Computed values

Y6Mg5Sn [Cmmm] | DFT (r2SCAN) | energy of formation: -0.3 eV/atom
intermetallic Mn5Fe3 [Cmmm] | DFT (r2SCAN) | energy of formation: 0.1 eV/atom
intermetallic PmMg [Pm-3m], (110) facet | DFT (r2SCAN) | work function: 3.5 eV
Ti4C3N [R-3m] | DFT (r2SCAN) | volume: 10 Å³/atom
2H-tin disulfide [P-3m1] | Boltzmann equation in r2SCAN+rVV10 | share of the lattice thermal conductivity that is tunnelling between modes at 300 K by the Boltzmann equation in r2SCAN: 1.00 % | ratio of the best direction's lattice thermal conductivity to the worst's at 300 K by the Boltzmann equation in r2SCAN: 6.97 | lattice thermal conductivity in its worst direction at 300 K by the Boltzmann equation in r2SCAN: 2.32 W/(m K) | mean width of the phonons, as a share of their frequency, at 300 K by the Boltzmann equation in r2SCAN: 1.90 % | mean lattice thermal conductivity at 300 K by the Boltzmann equation in r2SCAN: 11.57 W/(m K); vs experimental value: SnS2 (P-3m1): thermal conductivity 3.45 W/(m K) (nanostructure, 16 nm, in the basal plane, 295 K, microfabricated thermoelectric measurement platform)
bismuth telluride (Bi16Te3) [R-3m] | r2SCAN+rVV10 | bulk modulus: 36 GPa
ZnAlPSe [Pmn21] | hybrid DFT (HSE06) | theoretical least direct gap: 2.84 eV
intermetallic La2CoSn4 [Amm2], (013) facet | DFT (r2SCAN) | surface energy: 0.8 J/m2
strontium osmium silicide (SrOsSi) [P4/nmm] | optB86b-vdW | net moment: 0.0 μB/atom
Pb3Cu6ZnFe2S12 [I-4] | DFT (r2SCAN) | density: 5.23 g/cm³ | energy above competing phases: 97 meV/atom | cohesive energy: 3.67 eV/atom | states at Fermi level: 0.29 per eV per atom
Ba2Sb [I4/mmm] | r2SCAN+rVV10 | volume: 43 Å³/atom
platinum telluride (Pt3Te2) [R32] | r2SCAN+rVV10 | net moment: 0.0 μB/atom
hafnium manganese arsenide (HfMnAs) [Pnma] | DFT (r2SCAN) | bulk modulus: 134 GPa
cesium magnesium scandium sulfide (CsMgScS3) [Cmcm] | DFT (r2SCAN) | volume: 26 Å³/atom
Y8As3S4 [C2/m] | DFT (r2SCAN) | product of λ and the phonons' mean square energy in r2SCAN: 117 meV² | logarithmic mean energy of the phonons that couple in r2SCAN: 17.5 meV
MgPd2Sb [Fm-3m] | DFT-PBEsol | volume: 17 Å³/atom